r2SCAN gives Tl<sub>2</sub>PBi [I-42d, no. 122] a volume per atom of 33.7 Å^3/atom.
SevenNet-0 (machine-learned potential) gives La<sub>2</sub>AsN [P4/mmm, no. 123] (uniaxial [110] strain of -1.2%) a volume per atom of 24.3 Å^3/atom.
LAK predicts that Ti<sub>2</sub>CrN<sub>3</sub> [I4/mmm, no. 139] has a volume per atom of 9.6 Å^3/atom.
r2SCAN gives MgHg<sub>4</sub>Se<sub>2</sub>Te<sub>3</sub> [R3m, no. 160] a volume per atom of 32.8 Å^3/atom.
rigid-ion Morse (force field) gives CaZn<sub>2</sub>O<sub>3</sub> [I-4m2, no. 119] a volume per atom of 13.6 Å^3/atom.
PET-OMat-S+D3(BJ) (machine-learned potential) predicts that hexagonal strontium nickelate (uniaxial [1-100] strain of -3%) has a volume per atom of 11.7 Å^3/atom.
PET-OMAD-S (machine-learned potential) predicts that Y<sub>2</sub>GaAlN<sub>4</sub> [C2/m, no. 12] (uniaxial [010] strain of -0.5%) has a volume per atom of 11.5 Å^3/atom.
PBEsol predicts that LiNbPt<sub>2</sub> [P4/mmm, no. 123] has a volume per atom of 14.2 Å^3/atom.
Experiment gives unstrained AgAlO2 (P63/mmc) a volume of 11.09 Å³/atom (diffraction). SevenNet-l3i5 (machine-learned potential) predicts that delafossite AgAlO2 [R-3m] (+1.5% uniaxial strain along [11-20]) has a volume per atom of 11.5 Å^3/atom.
PBEsol gives Ag<sub>3</sub>PSe<sub>4</sub> [Pmn2<sub>1</sub>, no. 31] a volume per atom of 23.3 Å^3/atom.
HSE06 gives Mg5Cd [Amm2] a volume per atom of 22.3 Å^3/atom.
MACE-MPA-0 (machine-learned potential) gives HfNi7 [P-6m2] a volume per atom of 11.9 Å^3/atom.
PBEsol predicts that V<sub>3</sub>Nb<sub>3</sub>Ge<sub>2</sub>Si [P-62m, no. 189] (spin-polarized, FM) has a volume per atom of 14.9 Å^3/atom.
r2SCAN gives Er2NO [R-3m] (remark: not the ground state) a volume per atom of 13.8 Å^3/atom.
PBEsol gives Ni<sub>5</sub>Ag<sub>2</sub>Sn [I4/mmm, no. 139] a volume per atom of 12.9 Å^3/atom.
Measurements on Zn2SiO4 (R-3) at ambient pressure find a volume of 12.42 Å³/atom (diffraction). PBEsol gives Zn2SiO4 [I-42d] (at 2.5 GPa) a volume per atom of 11.2 Å^3/atom.
HSE06 predicts that Sc<sub>4</sub>GaC<sub>2</sub>Pb [P-6m2, no. 187] has a volume per atom of 18.0 Å^3/atom.
Experimentally, C12H18Cd2Cl4N6S2 (P-1) has a volume of 12.17 Å³/atom (150 K, diffraction). rVV10 gives C12H18Cd2Cl4N6S2 [P-1] a volume per atom of 11.9 Å^3/atom.
LDA gives TlKS [Pnma, no. 62] (remark: doubtful: it relaxed to a cell whose proportions differ from the given one's by over 8%) a volume per atom of 26.8 Å^3/atom.
r2SCAN gives CrHfF6 [I4/mmm] (spins alternating (001) planes) a volume per atom of 17.1 Å^3/atom.
HSE06+D3 gives C<sub>6</sub>H<sub>3</sub>Cl<sub>3</sub> [C2/c, no. 15] (-2.4% (001) biaxial strain) a volume per atom of 14.9 Å^3/atom.
PBEsol predicts that BeTl<sub>2</sub>GeTe<sub>4</sub> [I-42m, no. 121] (I-42m site ordering, fraction of unlike pairs = 100%) has a volume per atom of 28.2 Å^3/atom.
HSEsol predicts that SnSi8C [R3m] has a volume per atom of 19.0 Å^3/atom.
PBEsol predicts that Sc<sub>4</sub>FeAl<sub>3</sub> [P4/mmm, no. 123] (+2.4% (001) biaxial strain) has a volume per atom of 17.9 Å^3/atom.
SevenNet-l3i5 (machine-learned potential) gives PdAuSb<sub>2</sub> [P-3m1, no. 164] (P = 2 GPa) a volume per atom of 22.2 Å^3/atom.
LDA predicts that CsRbLi2Cd2Te4 [C222] has a volume per atom of 30.2 Å^3/atom.
Measurements on unstrained FeAl (Pm-3m) find a volume of 12.32 Å³/atom (diffraction). SevenNet-l3i5 (machine-learned potential) gives iron monoaluminide (FeAl) [Pm-3m, no. 221] (uniaxial [110] strain of -1%) a volume per atom of 11.8 Å^3/atom.
PET-OMat-S (machine-learned potential) predicts that TiPdNi<sub>4</sub> [F-43m, no. 216] has a volume per atom of 12.3 Å^3/atom.
HSE06 gives PtPdV<sub>6</sub>Si<sub>4</sub> [Pm, no. 6] a volume per atom of 13.2 Å^3/atom.
PBEsol predicts that Mn<sub>2</sub>CoSi [F-43m, no. 216] has a volume per atom of 10.7 Å^3/atom.
r2SCAN gives TiSb3P [Pm] (+3% uniaxial strain along [010]) a volume per atom of 24.2 Å^3/atom.
PBEsol gives WMo2CrC4 [Imm2] (Imm2 order with 67% unlike pairs) a volume per atom of 9.7 Å^3/atom.